Calculated properties

ThSi2-type yttrium disilicide, +1.5% biaxial strain in the (110) plane
functional: r2SCAN
cell parameter a: 3.988 angstrom
lattice constant c: 14.77 angstrom
density: 4.104 g/cm^3
average nearest-neighbor distance ⟨dNN⟩: 2.588 angstrom
distance from yttrium to the closest atom in its first coordination shell: 3.037 angstrom
distance from Y to its farthest first-shell neighbor: 3.183 angstrom
observed: unstrained YSi2 (alpha-ThSi2 type, I41/amd): a = 4.04, c = 13.42 Å; unstrained YSi2 (tetragonal, I41/amd): density = 4.39 g/cm³ (theoretical density)

K2CuAuO4 [Amm2, no. 38]
functional: HSE06
remark: doubtful: two programs disagree under PBEsol
cell parameter a: 5.704 angstrom
lattice constant b: 4.465 angstrom

Mg4SSe2Te [P-4m2, no. 115]
functional: r2SCAN
cell parameter a: 4.264 angstrom
lattice constant c: 11.84 angstrom
density: 3.201 g/cm^3
average nearest-neighbor distance ⟨dNN⟩: 2.565 angstrom

calcium monoaluminate [P2_1/m, no. 11], +1.2% uniaxial strain along [100]
functional: r2SCAN
cell parameter a: 5.626 angstrom
lattice constant b: 3.748 angstrom
lattice constant c: 7.054 angstrom
density: 3.602 g/cm^3
average nearest-neighbor distance ⟨dNN⟩: 1.953 angstrom
distance from oxygen to the closest atom in its first coordination shell: 1.885 angstrom
observed: CaAl2O4 (P21/m): a = 5.556, b = 3.763, c = 7.056 Å (on the paper's own axes); unstrained CaAl2O4 (P21/c): density = 2.981 g/cm³ (298 K)

HfV2Mn [Immm, no. 71]
functional: r2SCAN
cell parameter a: 3.022 angstrom
lattice constant b: 4.331 angstrom
lattice constant c: 8.850 angstrom
density: 9.614 g/cm^3
average nearest-neighbor distance ⟨dNN⟩: 2.552 angstrom
mean Hf–neighbor distance (14 nearest neighbors): 2.844 angstrom

InGa2Al3As4Sb2 [Cm, no. 8], -1.5% uniaxial strain along [100]
functional: r2SCAN
cell parameter a: 15.27 angstrom
lattice constant b: 4.178 angstrom
lattice constant c: 10.01 angstrom
density: 4.752 g/cm^3
average nearest-neighbor distance ⟨dNN⟩: 2.503 angstrom
distance from antimony to the closest atom in its first coordination shell: 2.582 angstrom

SnZnSe2 [R3m, no. 160], at 1 GPa
functional: r2SCAN+rVV10
cell parameter a: 3.941 angstrom
lattice constant c: 23.40 angstrom
density: 5.414 g/cm^3
average nearest-neighbor distance ⟨dNN⟩: 2.537 angstrom

H4NF [P6_3mc, no. 186], at 3 GPa
functional: HSE06
cell parameter a: 4.310 angstrom
lattice constant c: 6.955 angstrom
density: 1.099 g/cm^3
average nearest-neighbor distance ⟨dNN⟩: 1.130 angstrom
distance from nitrogen to the closest atom in its first coordination shell: 1.038 angstrom
distance from N to its farthest first-shell neighbor: 1.038 angstrom
observed: H4NF (hexagonal, P63mc) at ambient pressure: density = 1.009 g/cm³; H4NF (wurtzite, P63mc) at ambient pressure: a = 4.439, c = 7.163 Å (X-ray diffraction)

Hf3ZrMo6Cr2 [R3m]
functional: r2SCAN
cell parameter a: 5.305 angstrom
lattice constant c: 25.38 angstrom
density: 10.52 g/cm^3
average nearest-neighbor distance ⟨dNN⟩: 2.753 angstrom

NaScBi2O6 [R3, no. 146], +3% biaxial strain in the (0001) plane
functional: r2SCAN
cell parameter a: 5.772 angstrom
lattice constant c: 15.01 angstrom
density: 6.692 g/cm^3
average nearest-neighbor distance ⟨dNN⟩: 2.169 angstrom
distance from bismuth to the closest atom in its first coordination shell: 2.128 angstrom
distance from Bi to its farthest first-shell neighbor: 2.391 angstrom

V2CrFe [Fm-3m]
functional: r2SCAN
cell parameter a: 5.730 angstrom
density: 7.406 g/cm^3
average nearest-neighbor distance ⟨dNN⟩: 2.481 angstrom

K2CdGeSe4 [I-42m, no. 121]
functional: r2SCAN
cell parameter a: 8.056 angstrom
lattice constant c: 6.848 angstrom
density: 4.327 g/cm^3
average nearest-neighbor distance ⟨dNN⟩: 2.667 angstrom